Calculated properties

YNi2In (space group P63/mmc, no. 194) by LDA (remark: doubtful: it includes the strain energy of another functional's geometry) → E_f -0.43 eV atom⁻¹
TlSe-type In0.5Ga0.5Se, under uniaxial strain of +2.4% in the [110] direction by LDA → mean atomic volume 24.1 Å³/atom
BaAl2B2O7 (space group Cmcm, no. 63) by HSE06 → computed min. direct gap 7.168 eV; vs experimental value: BaAl2B2O7 (R32): optical gap = 6.19 eV
InSnCrCl6 (space group P3, no. 143) by HSE06 (remark: doubtful) → hole effective mass m_h* harmonically averaged over directions 2.389 m₀
CuMoO4 (space group Cmcm, no. 63), under uniaxial strain of +0.8% in the [100] direction by HSE03 → highest spin moment of any atom 0.767 Bohr magnetons
BaAuO2 (space group Cmmm) by GAM → E_f -1.14 eV atom⁻¹
InSc3STe5 (space group Cm) by DD-r2SCANH → computed E_g 0.88 eV
C4H12Br6O4Ta2 (space group P-1, no. 2), external pressure of 0.5 GPa by rVV10 (remark: doubtful) → hole effective mass m_h* harmonically averaged over directions 3.946 m₀
Ru3Ag2NiAl2 (space group P4/mmm, no. 123) by PET-OMat-S (machine-learned potential) → lowest zone-center optical phonon frequency (negative if imaginary) 66.50 cm⁻¹
TaS2 (space group R-3m, no. 166), external pressure of 2 GPa by MGGAC → near-Fermi-level density of states (DOS, window half-width ≈ 0.2 eV) 0.478 states/eV per atom, average v_F 5.525 10⁵ m/s
Ba3Sc4O9 (space group R-3, no. 148) by rigid-ion Morse (force field) → K_0 130 GPa
Co6PdPt3Ni4 (space group P1) by EAM (force field) → lowest zone-center optical phonon frequency (negative if imaginary) 67.08 cm⁻¹